First-principles data

## Ti2Ni3Zn (P-3m1)
r2SCAN results
remark: the magnetic order is undecided
total magnetic moment per atom: 0.00 μB per atom

## Zr2Si (dizirconium silicide) (I4/mcm), (112) slab
r2SCAN+rVV10 results
E_surf: 2.37 J/m2

## CsTi2OTe2 (P4/mmm)
r2SCAN+rVV10 results
K0: 47 GPa

## Ni2MnGa (P4/mmm)
r2SCAN results
rigidity modulus: 81 GPa
Young's modulus E: 209 GPa

## Cd3TeSe2 (Cc), (101) slab
r2SCAN+rVV10 results
E_surf: 0.43 J/m2

## Ba3Er2O5Cl2 (I4/mmm)
PBEsol results
PBEsol Eg of the non-f bands at the Hubbard-I valence: 3.6 eV

## KNd2CuS4 (Cmcm), (130) slab
r2SCAN+rVV10 results
remark: 4f levels left out
ionization potential: 4.38 eV

## triclinic CaGe2O5
HSE06 results
theoretical minimum direct energy gap: 4.65 eV

## Ca7MgF16 (F-43m), no spin
PBE0 results
heat of formation: -4.01 eV atom⁻¹

## CoSn2 (I4/mcm)
r2SCAN results
V/N: 18.1 Å^3/atom
lab value: volume 18.42 Å³/atom (diffraction)

## CaVO2 (R-3m), (10-14) slab
the study of adsorption in HSE06 (starting from r2SCAN's structures) results
E_ads of H2O (HSE06): -0.64 eV
E_ads of NH3 (HSE06): -0.54 eV
HSE06 adsorption energy difference (H2O minus NH3): -0.10 eV

## tetragonal Ru2Ge3
HSE06 results
theoretical minimum direct energy gap: 0.77 eV
lab value: band gap 0.34 eV (tetragonal (high-temperature), high-temperature phase, from resistivity, resistivity vs temperature)

## double perovskite Ba2MnWO6 (Fm-3m)
r2SCAN+U results
rigidity modulus: 68 GPa
Young's modulus E: 175 GPa

## Sc3MgIn4 (I4/mmm)
r2SCAN results
K0: 67 GPa

## Mg2AgGa3 (Cmcm)
r2SCAN results
total magnetic moment per atom: 0.00 μB per atom

## Mo2CuAl5 (P4/mmm), (112) slab
r2SCAN results
E_surf: 1.89 J/m2